Calculated properties

Experiment gives BaSe (Fm-3m) a volume of 35.94 Å³/atom (diffraction).
Q: What does PET-OMat-S (machine-learned potential) give for rocksalt BaSe?
A: The V/N is 37 Å³/atom.

Task: estimate the HSE06 result for yttrium palladium zinc germanide (YPdZnGe₂) [#119] (remark: without LO-TO splitting).
Answer: top zone-centre optical mode 282 cm-1